Calculations on molybdenum boron carbide in Cmcm, orthorhombic with SCAN yield an average volume per atom of 10.3 A^3/atom.

With DFT-r2SCAN, we obtain for full-Heusler Ru2VSi a cohesive energy E_coh of 6.13 eV/atom.

Calculations on La5Ge3 in P63/mcm with B3LYP yield a net spin moment of 0.00 μB per atom.

Calculations on BeSO4 in I-4 with DFT-HSE06 yield a formation energy per atom of -1.92 eV/atom. Experimentally, it has a formation enthalpy of -1194.5 kJ/mol, or -2.0634 eV/atom (α, tetragonal, 298 K).

With revPBE, we obtain for the barium manganese phosphide BaMn2P2 in I4/mmm, tetragonal a K0 of 50 GPa.

With DFT-r2SCAN, we obtain for cubic Laves phase ZrCo2 a formation energy per atom of -0.22 eV/atom. When ZrCo2 (Fd-3m) is measured, the formation enthalpy is -107 kJ/mol (298 K, direct synthesis calorimetry).

Calculations on manganese bismuth telluride in R-3m, rhombohedral with HSEsol yield a formation energy per atom of -0.37 eV/atom.

Calculations on NdScO3 in Pnma with DFT (LDA) yield a formation energy per atom of -3.84 eV/atom.